Calculated properties

tetragonal LaYAgZn (space group P4mm) | PET-MAD-S 1.6 (machine-learned potential) | bulk modulus B: 54 GPa
monoclinic NaLi₂N₉ (space group C2/m) | PBEsol | me*: 1.39 m_0
stannite-type CZTSe | PBEsol | mass per unit volume: 5.730 g/cm^3 | avg. NN distance rNN: 2.420 Å | length of lattice vector a: 5.666 Å | c lattice constant: 11.32 Å | mean bond length between the Sn site and its 4 nearest neighbours: 2.593 Å; vs measured: density 5.67 g/cm³ (stannite, 298 K), a = 5.688, c = 11.401 Å (powder XRD)
monoclinic Pt₃S₂Se₂Te₂ (space group Cm) | HSE06 | calculated bandgap: 0.00 eV